LDA predicts that Hf2TaNbSi2 (space group Pma2) (1 + 1 superlattice) has a theoretical bandgap energy of 0.0 eV.

HSE06 predicts that CuLaO3 (space group No. 167) has a theoretical bandgap energy of 0.0 eV.

HSE06+D3 predicts that a two-dimensional (2D) nanosheet of Po3Bi2 (two layers, turned 180°, Po over a deeper Po) has a theoretical bandgap energy of 0.4 eV.

evGW0@PBEsol gives CuBS2 (space group I-42d) a theoretical bandgap energy of 2.5 eV. In experiments on it, the band gap is 3.61 eV (powder, UV-Vis diffuse reflectance).

HSE06 predicts that VTe2 (space group No. 164) has a theoretical bandgap energy of 0.0 eV.

HSEsol gives SiGeS4 (space group I-4) (1 + 1 superlattice) a theoretical bandgap energy of 3.5 eV.

SOGGA predicts that Ga2Pt2NiTi (space group No. 38) has a theoretical bandgap energy of 0.0 eV.

HSE06 gives ReTe2 (space group No. 194) a theoretical bandgap energy of 0.0 eV.

HSE06 gives PbSnTe2 (space group No. 123) (3 + 3 superlattice) a theoretical bandgap energy of 0.5 eV.

PBE0 predicts that CaMgPb2P4 (space group I-4) (3 + 3 superlattice) (remark: doubtful: differences from other cells or methods may come from unequal k-meshes, smearings or other settings) has a theoretical bandgap energy of 1.7 eV.

HSE06 predicts that Pb2CaTe3 (space group No. 71) has a theoretical bandgap energy of 1.6 eV.

HSE12 predicts that Ti6TlInN2 (space group P4/mmm) (1 + 1 superlattice) has a theoretical bandgap energy of 0.0 eV.

HSE06 gives Bi2AuCuSr4 (space group No. 123) (1 + 1 superlattice) a theoretical bandgap energy of 0.2 eV.

PBEsol gives RhCuZr2 (space group No. 65) (2 + 2 superlattice) a theoretical bandgap energy of 0.0 eV.

HSE06 gives SnSiC (space group No. 119) a theoretical bandgap energy of 0.0 eV.

LAK predicts that LuLaCa4Ge2N2 (space group No. 123) (2 + 2 superlattice) has a theoretical bandgap energy of 0.0 eV.

LC-ωPBE+SOC predicts that Pb4Cd2Se3S3 (space group Pmmn) (2 + 2 superlattice) has a theoretical bandgap energy of 4.7 eV.

r²SCAN predicts that CuNaBrI (space group No. 156) has a theoretical bandgap energy of 1.8 eV.

r²SCAN predicts that ZrCa2SiO6 (space group No. 123) (2 + 2 superlattice) has a theoretical bandgap energy of 4.1 eV.

r²SCAN predicts that GaInSc4S2 (space group No. 164) (2 + 2 superlattice) has a theoretical bandgap energy of 0.0 eV.

SOGGA gives Ag2Pd2Rh2ZrHf (space group No. 47) (1 + 1 superlattice) a theoretical bandgap energy of 0.0 eV.

TASK predicts that Cu2Ni2Sr2SiGe (space group No. 156) (2 + 2 superlattice) has a theoretical bandgap energy of 0.0 eV.

PBEsol gives Bi2Sc3Te (space group No. 164) a theoretical bandgap energy of 0.0 eV.

HSE06 gives YLaAs2Te2 (space group No. 11) (2 + 2 superlattice) a theoretical bandgap energy of 0.0 eV.